Computed values

Within r2SCAN, GaB2N2P in P3m1 is found to have a harmonic mean of the directional hole effective masses of 0.357 m₀.
Within r2SCAN, hexagonal TiB2 ((0001) biaxial strain, ε = -4.5%) is found to have a (ρλ)_c of 21.94 10⁻¹⁶ Ω m², a strain energy of 82.94 meV per atom and an avg. in-plane stress (+ = tension) of -37.55 GPa.
Within PBE, cubic TiNiGe in F-43m (at the lattice parameters of TiNiSn) is found to have a net magnetic moment μ of 0.00 μ_B/atom.
tetragonal TiRuNiAl in P4mm was studied in PBEsol, where its density equals 7.415 g/cm^3, its mean nearest-neighbour distance equals 2.554 Å, its a equals 3.038 Å, its c-axis lattice parameter equals 5.692 Å and its average nearest-neighbor distance at the 14-coordinate Ti site equals 2.747 Å.
Within PBEsol, tetragonal B3N2P in I-4m2 ((100) biaxial strain, ε = +2%) is found to have an isotropic aggregate VP of 13.16 km s⁻¹, a shear sound speed (polycrystalline) of 8.606 km s⁻¹ and a Debye temperature ΘD from the average sound velocity of 1412 K.
Within revTPSS, D022 TaNi3 in I4/mmm is found to have an average DOS within approximately ±0.2 eV of the Fermi level of 0.374 states/eV per atom and a Fermi velocity averaged over the Fermi surface of 4.397 10⁵ m/s.
Within PBE, InGaN2 in P3m1 (+2.4% biaxial strain in the (0001) plane) is found to have a calculated band-gap energy of 0.16 eV. Experiment gives In0.5Ga0.5N (alloy, wurtzite, P63mc) a band gap of 1.75 eV (film, 295 K, optical absorption).
Within r2SCAN, rhombohedral HfMg2B6 in R-3m is found to have an average DOS within approximately ±0.4 eV of the Fermi level of 0.203 states/eV per atom.
vacancy-ordered double perovskite Cs2SnCl6 in Fm-3m (-0.5% biaxial strain in the (001) plane) was studied in PBEsol, where its strain energy equals 0.154 meV per atom and its avg. in-plane stress (+ = tension) equals -0.095 GPa.
cubic LaN2 in Fm-3m was studied in PET-MAD-S 1.6 (machine-learned potential) (remark: without LO-TO splitting), where its highest-frequency Γ mode without LO–TO splitting equals 314 cm⁻¹.
O3-NaCoO2 in R-3m (+1% biaxial strain in (0001), no Poisson relaxation) was studied in r2SCAN, where its strain energy equals 2.452 meV per atom and its avg. in-plane stress (+ = tension) equals 4.354 GPa.
Within PBEsol, Ag in Fm-3m is found to have an a of 4.051 Å, a density of 10.78 g/cm^3, a mean nearest-neighbour distance of 2.865 Å and an average distance from Ag to its 12 nearest neighbors of 2.865 Å. When it is measured, a = 4.08 Å (photographic X-ray diffraction) and the density is 10.49 g/cm³ (cubic).
Be5Pt in F-43m was studied in PBEsol, where its density equals 7.609 g/cm^3, its mean nearest-neighbour distance equals 2.216 Å, its a equals 5.941 Å and its average nearest-neighbor distance at the 16-coordinate Pt site equals 2.491 Å. When Be5Pt (F-43m) is measured, a = 5.971 Å (single crystal, single-crystal X-ray diffraction).
Within PBEsol, rhombohedral BaSr2Al3Si3H3 in R3 is found to have a harmonic mean of the directional hole effective masses of 0.797 m₀, a G_Hill of 42.24 GPa, a VRH Young's modulus of 100.6 GPa, a maximum zone-centre vibrational frequency of the computational cell of 1205 cm⁻¹, a mixing energy relative to SrAlSiH and BaAlSiH in the P3m1 structure of 3.020 meV per atom and a Hill-averaged Poisson ratio of 0.191.
cubic LaB6 in Pm-3m was studied in r2SCAN, where its average volume per atom equals 10.2 Å3/atom. In experiments on LaB6 (Pm-3m), the volume is 10.26 Å³/atom (diffraction).
Within LDA, Cu3Au-type Pd3Pb is found to have a bulk elastic modulus of 177 GPa.